DFT results

formula & space group & system & functional & remark & result & experiment \\
\hline
RbV$_3$TaO$_9$ & #31 & - & r2SCAN & - & largest spin moment on one atom 1.100 μB & - \\
MnP-type FeP & Pnma & +4.5% biaxial strain in the (001) plane & PBE & - & largest spin moment on one atom 0.762 μB & unstrained FeP (MnP-type orthorhombic, helimagnetic, Pnma): ordered moment = 0.37 μB (for Fe, neutron diffraction) \\
Bi$_2$RuAlO$_6$ & #87 & - & HSE03 & - & largest spin moment on one atom 0.653 μB & - \\
Li$_2$MnNiF$_7$ & #74 & - & r2SCAN & - & largest spin moment on one atom 3.800 μB & - \\
P$_2$MnFeO$_6$ & #160 & - & revPBE & - & largest spin moment on one atom 4.029 μB & - \\
CsMnSb & #129 & - & PBE & - & largest spin moment on one atom 4.131 μB & ordered moment = 4.31 μB (for Mn, at 10 K, by neutron diffraction) \\
Ag1 Er1 Ni4 & F-43m & under biaxial strain of -0.5% in the (001) plane & r2SCAN & - & largest spin moment on one atom 2.857 μB; mean in-plane stress, positive in tension -1.185 GPa & - \\
VNbAs$_2$Cl$_2$ & #10 & - & PBEsol & - & largest spin moment on one atom 1.391 μB & - \\
KCrAs$_2$S$_7$ & #5 & +2.4% biaxial strain parallel to (001), zero out-of-plane strain & PBEsol & - & largest spin moment on one atom 2.688 μB; energy relative to the unstrained cell 5.193 meV/atom; mean in-plane stress, positive in tension 1.438 GPa & - \\
Ba$_5$V$_4$AgO$_{15}$ & #166 & - & PBE+U & - & largest spin moment on one atom 0.610 μB & - \\
Li$_2$FeP$_2$S$_6$ & #149 & biaxial ε$_∥$ = +1.5%, (0001) plane & PBEsol & - & largest spin moment on one atom 3.235 μB; energy relative to the unstrained cell 3.176 meV/atom; mean in-plane stress, positive in tension 1.949 GPa & - \\
NiClI & - & two-dimensional structure, biaxial in-plane strain ε = +2.4% & rSCAN & doubtful & largest spin moment on one atom 1.485 μB & - \\
LuLaRu$_6$Sn$_4$ & #191 & under 3 GPa & LDA & - & largest spin moment on one atom 0.000 μB & - \\
A-neodymium oxide & - & - & HSE06 & - & largest spin moment on one atom 2.827 μB & ordered moment = 1.87 μB (trigonal A-type, ceramic, for Nd, 0.28 K, neutron powder diffraction) \\
KFeSe$_2$ & #15 & biaxial ε$_∥$ = +1%, (001) plane & r2SCAN & - & largest spin moment on one atom 3.340 μB; energy relative to the unstrained cell 0.626 meV/atom; mean in-plane stress, positive in tension 0.342 GPa & unstrained KFeSe2 (C2/c): ordered moment = 3 μB (for Fe, moment perpendicular to chain) \\
GdYN$_2$ & #187 & under 5 GPa & revPBE & - & largest spin moment on one atom 6.889 μB & - \\
VB$_3$Si & #14 & - & PBE & - & largest spin moment on one atom 0.000 μB & - \\
LaNdH$_6$ & #166 & under uniaxial strain of -3% in the [11$\bar{2}$0] direction, other dimensions fixed & PBE & - & largest spin moment on one atom 2.922 μB; energy relative to the unstrained cell 5.393 meV/atom; uniaxial stress, positive in tension -5.413 GPa & - \\
CsRbNi2F8 & P4/nmm & - & r2SCAN & - & largest spin moment on one atom 2.140 μB & - \\
K$_4$CoZn$_3$F$_{12}$ & #65 & - & PBE+U & - & largest spin moment on one atom 2.800 μB & - \\
Li$_2$CrGeO$_5$ & #31 & - & PBE+U & - & largest spin moment on one atom 2.100 μB & - \\
Ba$_2$NiB$_2$O$_6$ & #12 & - & PBE+U & - & largest spin moment on one atom 1.820 μB & - \\
CuCr$_4$VS$_8$ & #216 & - & BLYP & not the ground state & largest spin moment on one atom 2.952 μB & - \\
Sr$_2$TiRuO$_6$ & #87 & - & PBEsol & - & largest spin moment on one atom 0.014 μB & - \\
Co2SO4F2 & C2/c & - & PBE+U & - & largest spin moment on one atom 2.770 μB & - \\
MoAl$_2$ & #225 & - & PBE & doubtful & largest spin moment on one atom 1.089 μB & - \\
beta-Cu2P2O7 & C2/m & - & LDA+U & - & largest spin moment on one atom 0.669 μB & - \\
La$_2$AlNiO$_6$ & #123 & biaxial ε$_∥$ = -0.5%, (001) plane & RPBE & doubtful & largest spin moment on one atom 0.004 μB & - \\
iron (Fe) & #225 & - & PW91 & doubtful & largest spin moment on one atom 0.463 μB & Fe (γ (fcc)): ordered moment = 0.7 μB (for Fe, precipitates in fcc copper, 1.5-4.6 K, neutron diffraction) \\
VNbO$_4$ & #51 & FM & PBEsol & - & largest spin moment on one atom 1.150 μB & - \\
chromium sulfide bromide (CrSBr) & - & two-dimensional structure, uniaxially strained in-plane by +1.2%, normal to a shortest lattice vector & PBE & - & largest spin moment on one atom 2.927 μB; energy relative to the unstrained cell 1.156 meV/atom; uniaxial stress, positive in tension 1.168 N/m & - \\
MnGa$_4$ & #229 & - & rSCAN & - & largest spin moment on one atom 1.854 μB & ordered moment = 0.8 μB (for Mn, at 1.5 K, by neutron powder diffraction, on a polycrystal) \\